Cd2Hg4S3Se3 (P3m1) by DFT-r2SCAN (remark: without LO-TO splitting) → top zone-centre optical mode 275 cm-1
Cd<sub>2</sub>Zn<sub>2</sub>SeTe<sub>3</sub> (P-4m2) by MACE-MPA-0 (machine-learned potential) (remark: without LO-TO splitting) → top zone-centre optical mode 190 cm-1
CrPd<sub>2</sub>PtNi<sub>4</sub> (P4/mmm) by DFT (LDA) (remark: not the ground state; without LO-TO splitting) → top zone-centre optical mode 277 cm-1
C<sub>14</sub>H<sub>10</sub>N<sub>2</sub> (P2<sub>1</sub>/c), at 1 GPa by HSE06+D3(BJ) (remark: without LO-TO splitting) → top zone-centre optical mode 3616 cm-1
LaCoIr (Imma), at 20 GPa by DFT-HSE06 (remark: without LO-TO splitting) → top zone-centre optical mode 290 cm-1
Ir3Ge (Pm-3m) by HISS (remark: without LO-TO splitting) → top zone-centre optical mode 201 cm-1
Hf<sub>2</sub>ZrWNi<sub>2</sub>Si<sub>6</sub> (Cm) by SevenNet-0 (machine-learned potential) (remark: without LO-TO splitting) → top zone-centre optical mode 405 cm-1
Cs<sub>4</sub>WO<sub>5</sub> (I4) by DFT-PBEsol (remark: without LO-TO splitting) → top zone-centre optical mode 819 cm-1
In<sub>2</sub>Sn (Fm-3m), with the lattice vectors of In<sub>2</sub>Ge by DFT-r2SCAN (remark: without LO-TO splitting) → top zone-centre optical mode 138 cm-1
Cu<sub>2</sub>CdSnTe<sub>4</sub> (Pmm2) by PET-MAD-S 1.6 (machine-learned potential) (remark: without LO-TO splitting) → top zone-centre optical mode 185 cm-1 [experiment: Cu2CdSnTe4 (I-42m): highest zone-centre phonon = 196 cm⁻¹ (powder, Raman)]
SrPt<sub>2</sub>B<sub>2</sub> (Fddd) by PET-OMat-S (machine-learned potential) (remark: without LO-TO splitting) → top zone-centre optical mode 672 cm-1
Au<sub>5</sub>In (P-62m) by SevenNet-l3i5 (machine-learned potential) (remark: without LO-TO splitting) → top zone-centre optical mode 117 cm-1
SrNbB<sub>4</sub> (P6/mmm) by PET-OMat-S (machine-learned potential) (remark: without LO-TO splitting) → top zone-centre optical mode 746 cm-1
In<sub>2</sub>Al<sub>3</sub>As<sub>4</sub>Bi (I-4m2) by PET-MAD-S 1.6 (machine-learned potential) (remark: without LO-TO splitting) → top zone-centre optical mode 361 cm-1
Fe<sub>3</sub>GaTl<sub>2</sub> (P4/mmm) by DFT-PBEsol (remark: without LO-TO splitting) → top zone-centre optical mode 252 cm-1
K2TaNbO6 (Cm), +1% uniaxial strain along [001] by DFT-r2SCAN (remark: without LO-TO splitting) → top zone-centre optical mode 840 cm-1
Co<sub>3</sub>Cu<sub>7</sub> (Cm) by SevenNet-l3i5 (machine-learned potential) (remark: without LO-TO splitting) → top zone-centre optical mode 282 cm-1
C<sub>8</sub>O<sub>4</sub>Te<sub>2</sub> (Pnnm) by r2SCAN+D4 (remark: without LO-TO splitting) → top zone-centre optical mode 1832 cm-1
Cu<sub>4</sub>CdSnS<sub>6</sub> (P2/m) by DFT-PBEsol (remark: without LO-TO splitting) → top zone-centre optical mode 287 cm-1
cubic BaZrO3 (Pm-3m) by DFT-r2SCAN (remark: without LO-TO splitting) → top zone-centre optical mode 495 cm-1 [experiment: highest zone-centre phonon = 516 cm⁻¹ (cubic perovskite, single crystal, infrared reflectivity with Kramers-Kronig analysis)]
Sc<sub>3</sub>Te<sub>2</sub>Se<sub>2</sub> (C2/m) by PET-OMat-S (machine-learned potential) (remark: without LO-TO splitting) → top zone-centre optical mode 248 cm-1
Nb<sub>3</sub>Ir<sub>3</sub>Ge<sub>2</sub>Si (P-62m) by PET-OMat-S (machine-learned potential) (remark: without LO-TO splitting) → top zone-centre optical mode 385 cm-1
Nb<sub>8</sub>Cu (I4/mmm) by SevenNet-0 (machine-learned potential) (remark: without LO-TO splitting) → top zone-centre optical mode 169 cm-1
C<sub>28</sub>H<sub>24</sub>N<sub>2</sub>O<sub>4</sub>S<sub>4</sub> (P-1), at 1.5 GPa by r2SCAN+D3(BJ) (remark: without LO-TO splitting) → top zone-centre optical mode 3243 cm-1
CS<sub>2</sub> (Cmce), at 1 GPa by PET-OMAD-S+D3(BJ) (machine-learned potential) (remark: doubtful: it relaxed to a cell whose proportions differ from the given one's by over 8%; without LO-TO splitting) → top zone-centre optical mode 1552 cm-1 [experiment: CS2 (Cmce) at ambient pressure: highest zone-centre phonon = 1530 cm⁻¹ (ATR infrared)]
LaGa<sub>2</sub> (P6/mmm) by DFT-PBEsol (remark: without LO-TO splitting) → top zone-centre optical mode 249 cm-1
CoNi<sub>7</sub>B<sub>4</sub> (Cmm2) by DFT-PBEsol (remark: without LO-TO splitting) → top zone-centre optical mode 570 cm-1
Hf3ZrO8 (P-4m2), -3% biaxial strain in the (110) plane by DFT-PBEsol (remark: without LO-TO splitting) → top zone-centre optical mode 712 cm-1
TaSiCSn (Pmm2) by MACE-MPA-0 (machine-learned potential) (remark: without LO-TO splitting) → top zone-centre optical mode 622 cm-1
Hg<sub>2</sub>Zn<sub>2</sub>SeTe<sub>3</sub> (P-4m2) by DFT-PBEsol (remark: without LO-TO splitting) → top zone-centre optical mode 187 cm-1
Pb<sub>7</sub>S<sub>5</sub>Se<sub>2</sub> (C2/m) by PET-MAD-S 1.6 (machine-learned potential) (remark: without LO-TO splitting) → top zone-centre optical mode 219 cm-1
AgInAl2O4 (P-6m2) by MACE-MPA-0 (machine-learned potential) (remark: without LO-TO splitting) → top zone-centre optical mode 639 cm-1